First-principles data

AuGdRaSe3 [Cmcm] was studied in r2SCAN+rVV10, where its volume equals 27.6 A^3/atom.
ZnPtSr [P63/mmc] was studied in r²SCAN, where its volume equals 23.5 A^3/atom.
Within r²SCAN, GaIn3La4 [Pmm2] is found to have a volume of 32.0 A^3/atom.
Ga9MgLa10O30 [P-1] was studied in r²SCAN, where its volume equals 11.8 A^3/atom.
Ca4AuSn3 [P4/mmm] was studied in r²SCAN, where its volume equals 26.8 A^3/atom.
HoPrH2Br4 [P-6m2] was studied in r2SCAN+rVV10, where its volume equals 23.1 A^3/atom.
Within r²SCAN, NiCuGeS4 [Imma] is found to have a volume of 16.8 A^3/atom.
NaGeSbO5 [Pna21] was studied in r²SCAN, where its volume equals 14.1 A^3/atom. Measurements on NaGeSbO5 (Pna21) find a volume of 14.04 Å³/atom (diffraction).